DFT results

compound; space group; functional; rate of change of band-gap energy with temperature at 300 K [meV/K]; zero-point renormalisation (ZPR) of Eg [meV]; vibrational correction to the energy gap at 300 K including zero-point motion [meV]; Eg(300 K) − Eg(0 K) [meV]; average electronic dielectric constant; expt.
alpha-lithium oxide; -; r²SCAN; -0.44; -633; -681; -48; 2.70; electronic permittivity 2.68 (infrared reflectivity)
α-AgGaO2; R-3m; r²SCAN; -0.30; -197; -242; -45; 5.60; -
alpha-Ga2O3; R-3c; r²SCAN; -0.81; -526; -645; -119; 4.00; electronic permittivity 3.69 (α, corundum)
chalcopyrite MgSiP2; I-42d; r²SCAN; -0.32; -79; -139; -60; 7.70; electronic permittivity 7.423 (single crystal, in the basal plane, ellipsometry)